orthorhombic HgSiS3 (F222, No. 22)
functional: PBE
calculated band gap: 2.46 eV

Th2SnO2 (I4/mmm)
functional: PBE
crystal density: 9.76 g cm⁻³
energy relative to competing phases: 32 meV per atom
E_coh: 6.92 eV per atom
total DOS at the Fermi energy: 0.18 per eV per atom

rhombohedral La2Cu2Br (R-3m, No. 166)
functional: PBE
magnetization M: 0.00 μ_B/atom

n = 2 Ruddlesden–Popper Sr3Ti2O7
functional: r2SCAN
volume: 12.9 Å³/atom
expt.: volume 12.92 Å³/atom (diffraction)

tetragonal Ba2YSc3O8 (P4/mmm, No. 123)
functional: PBE
calculated band gap: 2.58 eV

orthorhombic CaPtAl2 (Cmcm, No. 63)
functional: r2SCAN
volume: 20.0 Å³/atom

PrScSi (I4/mmm)
functional: PBE
B0: 67 GPa

SrBe2(PO4)2 (P21/c)
functional: r2SCAN
E_form: -2.93 eV per atom